When BaCu$_2$SeS [#107] is calculated with r2SCAN+rVV10, the E$_f$ is -1.1 eV atom⁻¹.

When sodium lanthanum sulfide (NaLaS$_2$) [#166] is calculated with DFT (PBEsol), the mean atomic volume is 25 Å^3/atom.

When triethyl(dimethylamido)tin(IV) at a process temperature of 300 °C is calculated with B3LYP-D3(BJ) saddle energies with OrbMol vibrations in transition-state theory and a hole-coating simulation, the log₁₀ of the exposure needed for conformal coating of the hole (Pa·s) is 1.55.

When HF with trifluoroacetic acid, 250 °C, 5000 Pa is calculated with B3LYP-D3(BJ) (remark: the pressure is the additive's, beside 1,000 Pa of HF), the transition-state energy with the helper on nitride is -0.46 eV and the saddle-point energy on oxide with the helper molecule is 0.26 eV.

We ran r2SCAN meta-GGA on Na3BaYO4 [Cm] and found that its net magnetic moment μ is 0.0 μB/atom.

We ran r2SCAN meta-GGA on As2NdNi2 [P4/nmm, tetragonal] and found that its mean atomic volume is 16 Å^3/atom. In experiments on it, the volume is 16.15 Å³/atom (diffraction).

We ran RPBE on the (01-11) surface plane of ErAl$_2$Si$_2$ [#164] and found that its adsorption energy of atomic hydrogen at the GGA-RPBE level is -0.43 eV, its adsorption energy of atomic nitrogen at the GGA-RPBE level is -0.35 eV and its RPBE adsorption energy difference E$_{ads}$(H) − E$_{ads}$(N) is -0.08 eV.

When Mg$_3$V$_5$B$_{12}$ [#187] is calculated with r2SCAN meta-GGA, the E$_f$ is -0.6 eV atom⁻¹.